Computed values

With hybrid DFT (HSE06), we obtain for Nb substituting for Ta (Nb_{Ta}) in Au4 Ta1 [#139] (sublattice concentration 1/5) a substitution energy of -0.17 eV.
With PET-OMat-S (machine-learned potential), we obtain for Ni3 V1 [#59] an atomic volume of 11.2 Å³/atom. In experiments on Ni3 V1 (I4/mmm), the volume is 11.31 Å³/atom (diffraction).
With DFT (PBEsol), we obtain for Cd1 Hg2 Se2 Te1(110) surface [#36] (13.2 Å thick layer) a surface energy of 0.20 J/m2.
Calculations on Cd1 Cl2 O1 Pb1(010) surface [#14] (12.0 Å thick layer) with r2SCAN+rVV10 yield an electron affinity χ of 3.31 eV.
With DFT (PBEsol), we obtain for a (010) slab of Ge1 Mn2 O4 (t ≈ 14 Å, outermost Mn atoms replaced with Zn) a mean nearest-neighbour (NN) spacing of 1.935 Å, a geometric thickness (center to center of the outermost atoms) of 12.45 Å and a d_NN between a substituted site and the rest of the film of 1.897 Å.
With BEEF-vdW, we obtain for Co1 Rh1(110) surface [#99] (7.4 Å thick layer) a work function of 5.06 eV.
With DFT (r2SCAN), we obtain for Ca1 Cu4 Zn4(100) surface [#87] (8.2 Å thick layer) (remark: doubtful: the cells may differ in a second way, such as a distortion that only some of them made, so their differences needn't come from the stated change) a surface energy of 0.77 J/m2.
With hybrid DFT (HSE06), we obtain for Hf2 Ir1 Mn1(110) surface [#123] (11.2 Å thick layer) a magnetization M of 0.38 Bohr magnetons per atom.
With B3PW91, we obtain for a neutral S-site vacancy (V_{S}) (site 3 of 5) in ordered PbS0.9Se0.1 [#12] (supercell size: 40 atoms) a theoretical largest spacing between adjacent energy levels near the Fermi level of 0.957 eV and a theoretical energy gap between occupied and unoccupied states of 0.957 eV.
With SevenNet-0 (machine-learned potential), we obtain for Ga2 Mg1 Se4 [#111] a B_0 of 37 GPa.
Calculations on Au2 Ga5(001) surface [#15] (9.8 Å thick layer) with hybrid DFT (HSE06) yield a density of states within about 0.2 eV of the Fermi energy of 0.266 states/eV per atom.
Calculations on a neutral S-on-Cd antisite (next to 1 S and 3 Se) in Cd5ZnS2Se4 [P31m] (36-atom cell, from the pure elements) with hybrid DFT (HSE06) (remark: doubtful: it includes the strain energy of another functional's geometry) yield a defect formation energy of 4.02 eV.
Calculations on Mo1 Pd3(11-20) surface [#166] (4.1 Å thick layer) with vdW-DF-cx yield a work function of 4.50 eV.
With DFT (PBEsol), we obtain for a neutral O vacancy in Rb2Zn2OS2 [C2/m] (28-atom cell, from the pure elements) a defect formation energy of 3.98 eV.
Calculations on As3 Ba2 Cu3 Sr1 [#155] with PET-MAD-S 1.6 (machine-learned potential) yield a heat of formation of -0.91 eV per atom.
With r2SCAN+SOC, we obtain for Ag1 Pd2 Sb1(110) surface [#225] (4.6 Å thick layer) a density of states within about 0.2 eV of the Fermi energy of 0.457 states/eV per atom.
With hybrid DFT (HSE06), we obtain for the (10-10) surface of Mn6Ge2P [P-62m] (16.4 Å film) a theoretical energy gap of 0.00 eV.
With rev-vdW-DF2, we obtain for Mo1 S1 Se5 Sn1 W1 [#8] a heat of formation of -0.41 eV per atom.
Calculations on Co3 Fe4 Pd1(100) surface [#139] (5.8 Å thick layer) with hybrid DFT (HSE06) yield a magnetization M of 2.33 Bohr magnetons per atom.
Calculations on Co1 Ni1 Si3 Ta1(11-20) surface [#160] (3.9 Å thick layer) with HSE12s yield a density of states within about 0.2 eV of the Fermi energy of 0.371 states/eV per atom.
With mTASK, we obtain for Au8 Ca3 Si3 [#2] a density of states within about 0.4 eV of the Fermi energy of 0.309 states/eV per atom.
With AK13, we obtain for Bi substituting for Te (next to 6 Li and 3 Na) in NaLiTe [P-62m] (11.1% Bi) a theoretical largest spacing between adjacent energy levels near the Fermi level of 3.512 eV and a theoretical energy gap between occupied and unoccupied states of 0.000 eV.
Calculations on Ge2 Ni1 Pd2 V1 [#115] with optB88-vdW yield a magnetization M of 0.38 Bohr magnetons per atom.
Calculations on Bi2Ge2O7 [C2/m] with DFT (r2SCAN) yield a heat of formation of -1.58 eV per atom.